Simulation summary

1. Ge7C (space group P-3m1, no. 164): DFT (PBEsol) formation energy per atom 0.35 eV atom⁻¹
2. SnSiGe2 (space group R3m), (11-20) surface, 8.4 Å film, hydrogen-capped: optB86b-vdW valence band maximum below the vacuum level 4.71 eV
3. zinc-blende AlAs (space group F-43m), (110) surface, 16.2 Å film: LAK valence band maximum below the vacuum level 5.68 eV; vs measured: AlAs (F-43m): ionisation energy 6 eV
4. SnO2 (0001) surface (space group P3121, no. 152), 6.3 Å thick film: DFT (r2SCAN) theoretical direct gap E_g,dir 1.909 eV; vs measured: bulk SnO2 (P42/mnm): band gap 3.6 eV (bulk)
5. zincblende GaBi: revPBE mean density of states in a window of roughly ±0.2 eV centred on E_F 0.085 states/eV per atom
6. In2PO5 (space group P-1, no. 2), As substitutional on O (site 1 of 5), 1/20 substitution: PBE0@PBE (remark: doubtful) theoretical width of the largest electronic gap close to E_F 1.479 eV
7. ordered Sn0.25Si0.75O2 (space group C2/m, no. 12): TASK effective mass of electrons 0.46 mₑ
8. MoAsP (space group Cm): optB88-vdW (remark: doubtful: it includes the strain energy of another functional's geometry) formation energy per atom -0.30 eV atom⁻¹
9. Ba2CuO2Br (space group R-3m), neutral Ba vacancy, 24-atom cell, from the pure elements: DFT (PBEsol) ΔE_f 6.46 eV
10. NdLaTe6 (space group Amm2, no. 38): PBE+D3(BJ) formation energy per atom -1.07 eV atom⁻¹
11. L10 AuAg (space group P4/mmm), (110) surface, 10.3 Å film: LDA (VWN) theoretical E_gap 0.00 eV
12. SrH2 (space group Fm-3m, no. 225): PET-MAD-S 1.6 (machine-learned potential) volume per atom 16.5 Å³ per atom; vs measured: SrH2 (Pnma): volume 14.93 Å³/atom (293 K, diffraction)
13. zincblende InSb (space group F-43m, no. 216), Se substitutional on Sb, 1/16 substitution: DFT (PBE) (remark: doubtful) substitution energy E_sub -0.53 eV
14. ordered Ge0.25Si0.75 (space group R-3, no. 148), As substitutional on Ge, 1/8 substitution: DFT (PBE) mean density of states in a window of roughly ±0.4 eV centred on E_F 0.190 states/eV per atom
15. TiSnS4 (space group P2/m), sheet, 3 layers: DFT-LDA (remark: doubtful) mean density of states in a window of roughly ±0.2 eV centred on E_F 0.195 states/eV per atom
16. CdHgPI (space group Pmm2, no. 25), neutral missing Hg atom, pure-element reservoirs, 32-atom supercell: MACE-MPA-0 (machine-learned potential) ΔE_f 1.16 eV
17. SnSb (1 0 0) surface (space group P4/mmm, no. 123), 9.3 Å thick film: DFT (PBE) (remark: doubtful) mean density of states in a window of roughly ±0.2 eV centred on E_F 0.467 states/eV per atom
18. Bi2InSbS2Te4 (space group Pm, no. 6), two-dimensional crystal, number of layers: 1: vdW-DF-cx (remark: doubtful) electron affinity 4.52 eV
19. CoNiGeSi (space group P21), (001) surface, 4.5 Å film: DFT (PBEsol) average distance from each atom to its closest neighbor 2.330 Å, slab thickness between the outermost nuclei 3.094 Å, shortest interatomic distance d_min 2.276 Å
20. ordered Hg0.6Zn0.4Se0.2Te0.8 (0 1 0) surface (space group Cm, no. 8), 6.7 Å thick film: DFT (r2SCAN) electron affinity 4.08 eV
21. Pb3S2Se (space group C2/m, no. 12), Bi substitutional on Pb (next to 3 S and 3 Se), 8.33% Bi substitution: DFT (PBEsol) unit-cell parameter a 18.48 Å, b-axis length 4.209 Å, length of lattice vector c 8.436 Å, average distance from the dopant site to its 6 nearest neighbors 2.904 Å, relative change in volume per atom -0.170 %
22. HfZr3TiN5 (space group R3m), C substituting for N (site 1 of 5), 20% C: DFT-LDA mean density of states in a window of roughly ±0.4 eV centred on E_F 0.309 states/eV per atom
23. NbSSe (space group P63mc): rev-vdW-DF2 mean density of states in a window of roughly ±0.2 eV centred on E_F 0.909 states/eV per atom
24. YNbO4 (space group P2/c), Ti substituting for Y, 1 in 4: DFT (PBEsol) net μ_spin per cell 1 μB